MnFe2PtPd2 (P4mm), on the lattice of MnFe2PtNi2; PBEsol+DMFT; largest long-lived d-shell local moment in the paramagnetic state: 3.333 μB; maximum equal-time d-shell moment: 3.545 μB
Cu3AsS4 (#215); HSEsol; calculated electronic band gap: 0.00 eV; vs experimental value: Cu3AsS4 (Pmn21): band gap = 1.24 eV
Mn2Zr2CSi2 (#139); DFT (r2SCAN); D(E) averaged from about 0.2 eV below to about 0.2 eV above EF: 0.350 states/eV per atom; spin polarization ratio near the Fermi energy: 20.81 %; maximum local spin moment: 2.860 μB
Ag12CuIn3 (#123); DFT (r2SCAN); volume: 17.8 Å3/atom
chalcopyrite CdSnAs2, +1% uniaxial strain along [100]; DFT (r2SCAN); E_strained − E_unstrained: 0.360 meV/atom; σ (uniaxial, tension positive): 0.462 GPa
Ca2VO4 (#139); DFT-PBEsol; volume: 11.6 Å3/atom
SnMoSSe3 (#6); r²SCAN+rVV10; theoretical density: 5.719 g/cm³; average nearest-neighbor distance: 2.515 Å; unit-cell parameter a: 5.870 Å; unit-cell edge length b: 3.555 Å; c: 6.735 Å; β angle of the conventional unit cell: 92.19 degrees
ScPt6Ga (#123); DFT (r2SCAN); theoretical density: 17.39 g/cm³; average nearest-neighbor distance: 2.770 Å; unit-cell parameter a: 3.954 Å; c: 7.851 Å; average nearest-neighbor distance at the 12-coordinate Ga site: 2.773 Å
Li2MgF4 (Cmmm); DFT-PBEsol; volume: 10.3 Å3/atom
NiTe2 (#194); DFT (r2SCAN) (remark: doubtful: it includes the strain energy of another functional's geometry); E − E(R-3m): 89.36 meV/atom
Cu3Se2 (#155); HISS; D(E) averaged from about 0.2 eV below to about 0.2 eV above EF: 0.483 states/eV per atom
RhIrAl (#69); SevenNet-0 (machine-learned potential) (remark: without LO-TO splitting); ω_max(Γ): 402 cm-1
Ca4NiAg3 (#25); DFT (r2SCAN) (remark: doubtful: it includes the strain energy of another functional's geometry); enthalpy of formation: -0.21 eV per atom
CrCo2Ir2ZnGa2 (#99); hybrid DFT (HSE06); D(E) averaged from about 0.2 eV below to about 0.2 eV above EF: 0.497 states/eV per atom; spin polarization ratio near the Fermi energy: 28.20 %; maximum local spin moment: 2.999 μB
BiAsOS2 (#129); HSE06+D3(BJ); calculated direct band gap: 0.785 eV
Li3UO4 (#65); DFT (r2SCAN); magnetic moment per atom: 0.12 μB per atom
FePt3 (I4/mmm), -1.5% biaxial strain in the (001) plane; PET-OMat-S (machine-learned potential); volume: 14.7 Å3/atom; vs experimental value: unstrained FePt3 (Pm-3m): volume = 14.42 Å³/atom (diffraction)
Cu2PbSnSeTe3 (#40); PET-OMat-S (machine-learned potential); volume: 31.7 Å3/atom
B2 NbRu (Pm-3m); r²SCAN+SOC; D(E) averaged from about 0.2 eV below to about 0.2 eV above EF: 1.568 states/eV per atom
PtCuAl6 (P4/mmm); revTPSS; D(E) averaged from about 0.2 eV below to about 0.2 eV above EF: 0.360 states/eV per atom
Sr2NiWO6 (I4/m); DFT (LDA); magnetic moment per atom: 0.20 μB per atom
LiSb3O4Br2 (#38), +1% biaxial strain in the (100) plane; DFT (r2SCAN); volume: 17.9 Å3/atom
V3GaC (#63); PET-MAD-S 1.6 (machine-learned potential); softest optical mode frequency at q = 0 (negative if unstable): 121.0 cm-1
Cs2AgAuS2 (#187); vdW-DF3-opt1; C44: 16.78 GPa; Poisson's ratio (Voigt–Reuss–Hill average): 0.322; polycrystalline longitudinal sound velocity: 3.143 km s⁻¹; shear sound speed (polycrystalline): 1.611 km s⁻¹; Debye temperature from elastic constants: 176.3 K